First-principles data

With r²SCAN+rVV10, we obtain for NiCs2C2 [P-3m1] a shear modulus of 14 GPa and a modulus of elasticity in tension of 38 GPa. Calculations on Rb4AsBr3 [P21] with hybrid DFT (HSE06) yield a theoretical direct band gap of 1.34 eV. With DFT (r2SCAN), we obtain for AlSc4N3(170) surface [Cmcm] a surface energy of 1.50 J m-2. With hybrid DFT (HSE06), we obtain for Sn15Ti8PdO48 [Cmm2] a formation enthalpy of -2.09 eV atom⁻¹. Calculations on Na2HI [P4/nmm] with derived from HSE06, and from the study of self-trapping (r²SCAN+rVV10, with the carrier's self-interaction removed), with any spin-orbit correction yield a theoretical band gap (including any spin-orbit correction) minus the self-trapped hole level depth of 0.69 eV. With DFT (r2SCAN), we obtain for Zn4NiBa4Cs2Si29 [I-4] a shear modulus of 52 GPa and a modulus of elasticity in tension of 127 GPa. With DFT (r2SCAN), we obtain for V16Si16As15Te [P4mm] a density ρ of 6.04 g/cm3, an energy relative to competing phases of 35 meV atom⁻¹, an atomization energy per atom of 4.49 eV atom⁻¹ and a density of states at the Fermi level of 0.19 per eV per atom. Calculations on WCoB [Pnma] with DFT (r2SCAN) yield a shear modulus of 214 GPa and a modulus of elasticity in tension of 536 GPa. Calculations on TiSi39C40 [Pm] with DFT (r2SCAN) yield a net magnetization of 0.00 μB/atom. Calculations on ZrHf2YN5(001) surface [Cmcm] with DFT (r2SCAN) yield a surface energy of 1.75 J m-2. Calculations on CsScO2 [P63/mmc] (face: (0 0 1)) with a learned potential, on slabs that it relaxed and DFT didn't yield an average surface energy of the equilibrium crystal shape from slabs relaxed with a machine-learned potential rather than DFT of 0.42 J m-2, a Wulff area fraction of the main facet family from slabs relaxed with a machine-learning potential but not with DFT of 43 %, a flatness of the equilibrium crystal shape from slabs relaxed with a machine-learning potential rather than DFT of 1.19, an elongation of the Wulff construction from slabs optimized with a machine learning interatomic potential but not with DFT of 1, a sphericity Ψ of the Wulff construction from slabs optimized with a machine-learned interatomic potential and not with DFT of 0.89 and a Wulff area fraction of {001} from slabs relaxed with a machine-learned potential and not with DFT of 35 %. With DD-RSH-CAM with spin-orbit coupling, we obtain for Ga2MgGeN4 [Pmn2_1] a theoretical energy gap of 4.18 eV. With DFT (r2SCAN), we obtain for ReHf3Si3 [Cmcm] a volume of 16.6 Å3/atom. Calculations on ScTiCo2Si2 [P21/m] with DFT (r2SCAN) yield a shear modulus of 90 GPa and a modulus of elasticity in tension of 224 GPa. With r²SCAN+rVV10, we obtain for H at an interstitial site in CdLiKTe2 [Cmc2_1] an Eb of one added H atom of -1.77 eV, a relaxation volume of one H interstitial of 4.6 Å3 and a Δμ_tot of the cell upon incorporation of a single H atom of 1 Bohr magnetons. With DFT (r2SCAN), we obtain for Sn2Ti2Hf5N6(0001) surface [P-3m1] a surface energy of 0.40 J m-2. Calculations on V3CuPb4O12 [P-3] with hybrid DFT (HSE06) yield a theoretical direct band gap of 2.72 eV, a density ρ of 6.31 g/cm3 and an energy relative to competing phases of 28 meV atom⁻¹. Calculations on polar Dion–Jacobson phase Nb2NdCsO7(100) surface with DFT-PBEsol (remark: may be polar) yield a surface energy of 1.18 J m-2. With DFT-PBEsol, we obtain for the (100) surface of rock-salt TiN [Fm-3m] a workfunction of 2.94 eV. Experiment gives TiN (Fm-3m) a work function of 3.74 eV (approximate value). With DFT (r2SCAN), we obtain for β-calcium orthosilicate [P2_1/c] a bulk modulus K of 109 GPa. Experiment gives it a bulk modulus of 103 GPa (powder). Calculations on matlockite-type bismuth(III) oxybromide with r²SCAN+rVV10 yield a bulk modulus K of 44 GPa. With DFT (r2SCAN), we obtain for TaSr2Na3O6 [Fddd] a shear modulus of 53 GPa and a modulus of elasticity in tension of 133 GPa. Calculations on barium hexafluoroiridate(IV) (BaIrF6) [R-3] with DFT (r2SCAN) yield a theoretical energy gap of 0.58 eV. With r²SCAN+rVV10, we obtain for Sc3As2S [Immm] a density ρ of 4.52 g/cm3, an energy relative to competing phases of -5 meV atom⁻¹, an atomization energy per atom of 5.46 eV atom⁻¹ and a density of states at the Fermi level of 0.28 per eV per atom.